Computed values

* rhombohedral GaAlSb2 (space group R3m): r²SCAN unit-cell parameter a 4.357 angstrom, cell length c 21.33 angstrom, D_calc 4.834 g/cc, ⟨d_NN⟩ 2.664 angstrom, shortest Sb–neighbor distance in the first coordination shell 2.660 angstrom, distance from Sb to its farthest first-shell neighbor 2.677 angstrom
* TiO2 (space group Pna21), +1% uniaxial strain along [010]: PBEsol unit-cell parameter a 5.867 angstrom, length of lattice vector b 8.417 angstrom, cell length c 5.867 angstrom, D_calc 1.831 g/cc, ⟨d_NN⟩ 1.805 angstrom, shortest O–neighbor distance in the first coordination shell 1.805 angstrom [experiment: unstrained TiO2 (rutile, P42/mnm): density 4.2 g/cm³ (specific gravity)]
* monoclinic LaYTa2O8 (space group P2), (001)-plane biaxial strain: -1.2%: r²SCAN unit-cell parameter a 5.150 angstrom, length of lattice vector b 5.536 angstrom, cell length c 5.447 angstrom, D_calc 7.723 g/cc, ⟨d_NN⟩ 1.985 angstrom, shortest Ta–neighbor distance in the first coordination shell 1.858 angstrom
* tetragonal B2PAs (space group P-4m2), external pressure of 4 GPa: r²SCAN unit-cell parameter a 3.266 angstrom, cell length c 4.624 angstrom, D_calc 4.293 g/cc, ⟨d_NN⟩ 1.985 angstrom, shortest B–neighbor distance in the first coordination shell 1.968 angstrom, distance from B to its farthest first-shell neighbor 2.035 angstrom
* rhombohedral LiLa2FeO6 (space group R-3): HSE06 (remark: not the ground state) unit-cell parameter a 5.448 angstrom, cell length c 13.05 angstrom, D_calc 6.484 g/cc, ⟨d_NN⟩ 1.974 angstrom
* rhombohedral RbKO (space group R-3m): r²SCAN unit-cell parameter a 4.610 angstrom, cell length c 23.18 angstrom, D_calc 3.282 g/cc, ⟨d_NN⟩ 2.753 angstrom
* orthorhombic CuBiS2 (space group Pnma): r²SCAN unit-cell parameter a 6.222 angstrom, length of lattice vector b 3.912 angstrom, cell length c 14.46 angstrom, D_calc 6.353 g/cc, ⟨d_NN⟩ 2.367 angstrom, shortest S–neighbor distance in the first coordination shell 2.282 angstrom [experiment: a = 6.141, b = 3.919, c = 14.524 Å (powder X-ray diffraction with Si standard, on the paper's own axes), density 6.38 g/cm³ (emplectite, 298 K)]
* RbLiMgSe2 (space group I-4m2): r²SCAN unit-cell parameter a 4.296 angstrom, cell length c 14.23 angstrom, D_calc 3.473 g/cc, ⟨d_NN⟩ 2.807 angstrom, mean bond length at the Mg site for 4-fold coordination 2.583 angstrom
* monoclinic Sr3In2As4 (space group C2/m): HSE06 unit-cell parameter a 14.78 angstrom, length of lattice vector b 4.377 angstrom, cell length c 11.33 angstrom, D_calc 4.724 g/cc, ⟨d_NN⟩ 2.779 angstrom, β (conventional cell) 130.5 deg
* half-Heusler TiPtGe (space group F-43m): PBEsol unit-cell parameter a 5.918 angstrom, D_calc 10.11 g/cc, ⟨d_NN⟩ 2.563 angstrom, mean bond length at the Pt site for 8-fold coordination 2.563 angstrom [experiment: a = 5.935 Å (powder, diffraction)]
* chalcopyrite AgAlS2 (space group I-42d), +2% uniaxial strain along [001]: r²SCAN unit-cell parameter a 5.685 angstrom, cell length c 10.55 angstrom, D_calc 3.876 g/cc, ⟨d_NN⟩ 2.337 angstrom, shortest S–neighbor distance in the first coordination shell 2.262 angstrom, distance from S to its farthest first-shell neighbor 2.564 angstrom [experiment: unstrained AgAlS2 (chalcopyrite, I-42d): a = 5.695, c = 10.26 Å, density 3.94 g/cm³]
* orthorhombic Ta3NbW4 (space group Cmmm): r²SCAN unit-cell parameter a 6.450 angstrom, length of lattice vector b 9.135 angstrom, cell length c 4.558 angstrom, D_calc 16.95 g/cc, ⟨d_NN⟩ 2.791 angstrom
* chalcopyrite CuGaS2 (space group I-42d), uniaxial [110] strain of -3%: HSE06 unit-cell parameter a 5.284 angstrom, cell length c 10.72 angstrom, D_calc 4.383 g/cc, ⟨d_NN⟩ 2.289 angstrom, shortest Ga–neighbor distance in the first coordination shell 2.283 angstrom, distance from Ga to its farthest first-shell neighbor 2.292 angstrom [experiment: unstrained CuGaS2 (chalcopyrite, I-42d): a = 5.36, c = 10.49 Å (298 K), density 4.35 g/cm³]
* orthorhombic PtPd3 (space group Cmmm): r²SCAN unit-cell parameter a 5.534 angstrom, length of lattice vector b 7.828 angstrom, cell length c 2.775 angstrom, D_calc 14.21 g/cc, ⟨d_NN⟩ 2.767 angstrom
* TiIr7 (space group Fm-3m): r²SCAN unit-cell parameter a 7.693 angstrom, D_calc 20.33 g/cc, ⟨d_NN⟩ 2.720 angstrom
* orthorhombic Sr2MgAu (space group Amm2): r²SCAN unit-cell parameter a 4.596 angstrom, length of lattice vector b 4.807 angstrom, cell length c 12.22 angstrom, D_calc 4.878 g/cc, ⟨d_NN⟩ 3.091 angstrom
* hexagonal Ti6GaSi (space group P-6m2): r²SCAN unit-cell parameter a 5.655 angstrom, cell length c 4.562 angstrom, D_calc 5.060 g/cc, ⟨d_NN⟩ 2.756 angstrom
* CaAg2Zn2 (space group I4/mmm): PBEsol unit-cell parameter a 4.171 angstrom, cell length c 11.17 angstrom, D_calc 6.608 g/cc, ⟨d_NN⟩ 2.655 angstrom
* hexagonal ZrAgAl (space group P-6m2), uniaxial [0001] strain of -1.5%: r²SCAN unit-cell parameter a 4.524 angstrom, cell length c 3.138 angstrom, D_calc 6.750 g/cc, ⟨d_NN⟩ 2.757 angstrom, shortest Ag–neighbor distance in the first coordination shell 2.612 angstrom, distance from Ag to its farthest first-shell neighbor 2.612 angstrom
* tetragonal Sb2Al3As5 (space group I-4m2), external pressure of 3 GPa: r²SCAN unit-cell parameter a 3.939 angstrom, cell length c 32.22 angstrom, D_calc 4.646 g/cc, ⟨d_NN⟩ 2.513 angstrom, average of the 4 shortest interatomic distances from the As site 2.551 angstrom
* cotunnite HfO2 (space group Pnma), +1.2% biaxial strain in the (001) plane: r²SCAN unit-cell parameter a 5.607 angstrom, length of lattice vector b 3.356 angstrom, cell length c 6.404 angstrom, D_calc 11.60 g/cc, ⟨d_NN⟩ 2.130 angstrom, shortest Hf–neighbor distance in the first coordination shell 2.129 angstrom [experiment: unstrained HfO2 (phase not stated): density 10.108 g/cm³ (X-ray diffraction)]
* rhombohedral Mg5SSeTe3 (space group R3m): r²SCAN unit-cell parameter a 4.377 angstrom, cell length c 53.93 angstrom, D_calc 3.425 g/cc, ⟨d_NN⟩ 2.625 angstrom, shortest S–neighbor distance in the first coordination shell 2.444 angstrom, distance from S to its farthest first-shell neighbor 2.603 angstrom
* Ir2NiCuAl4 (space group Cmmm): r²SCAN unit-cell parameter a 5.912 angstrom, length of lattice vector b 11.81 angstrom, cell length c 2.954 angstrom, D_calc 9.901 g/cc, ⟨d_NN⟩ 2.530 angstrom
* cubic PdInSn (space group F-43m): r²SCAN unit-cell parameter a 6.427 angstrom, D_calc 8.504 g/cc, ⟨d_NN⟩ 2.783 angstrom, mean bond length at the In site for 4-fold coordination 2.783 angstrom
* wurtzite ZnS (space group P6_3mc), uniaxial [11-20] strain of +1.2%: r²SCAN unit-cell parameter a 3.802 angstrom, cell length c 6.230 angstrom, D_calc 4.115 g/cc, ⟨d_NN⟩ 2.335 angstrom, shortest S–neighbor distance in the first coordination shell 2.335 angstrom, distance from S to its farthest first-shell neighbor 2.339 angstrom [experiment: unstrained ZnS (wurtzite 2H, P63mc): density 4.09 g/cm³ (X-ray density); unstrained ZnS (wurtzite, P63mc): a = 3.811, c = 6.234 Å (artificial material, X-ray diffraction)]
* monoclinic CsSnFBr2 (space group P2_1/m), external pressure of 6 GPa: HSE06 unit-cell parameter a 8.031 angstrom, length of lattice vector b 4.136 angstrom, cell length c 8.163 angstrom, D_calc 5.510 g/cc, ⟨d_NN⟩ 2.552 angstrom, shortest Br–neighbor distance in the first coordination shell 2.891 angstrom
* monoclinic Rb2AcBiS4 (space group P2/m), external pressure of 6 GPa: r²SCAN unit-cell parameter a 7.200 angstrom, length of lattice vector b 4.167 angstrom, cell length c 7.732 angstrom, D_calc 5.537 g/cc, ⟨d_NN⟩ 2.924 angstrom, shortest Rb–neighbor distance in the first coordination shell 3.150 angstrom
* trigonal BaSi2 (space group P-3m1): r²SCAN unit-cell parameter a 4.057 angstrom, cell length c 5.379 angstrom, D_calc 4.191 g/cc, ⟨d_NN⟩ 2.733 angstrom [experiment: a = 4.047, c = 5.33 Å (experimental value quoted from Evers), density 4.26 g/cm³ (high-pressure form, EuGe2 type)]
* rhombohedral GeSb2STe3 (space group R3m): r2SCAN+rVV10 unit-cell parameter a 4.151 angstrom, cell length c 41.05 angstrom, D_calc 5.944 g/cc, ⟨d_NN⟩ 2.895 angstrom
* hexagonal Mg2InN (space group P6_3/mmc): r²SCAN unit-cell parameter a 3.212 angstrom, cell length c 15.22 angstrom, D_calc 4.334 g/cc, ⟨d_NN⟩ 2.392 angstrom
* cubic TiRhAs (space group F-43m): HSE06 unit-cell parameter a 5.829 angstrom, D_calc 7.571 g/cc, ⟨d_NN⟩ 2.524 angstrom, mean bond length at the Ti site for 4-fold coordination 2.524 angstrom
* W2CrSe4Te2 (space group P3m1): r2SCAN+rVV10 (remark: not the ground state; doubtful) unit-cell parameter a 3.346 angstrom, cell length c 20.77 angstrom, D_calc 8.170 g/cc, ⟨d_NN⟩ 2.557 angstrom, shortest Se–neighbor distance in the first coordination shell 2.540 angstrom, distance from Se to its farthest first-shell neighbor 2.541 angstrom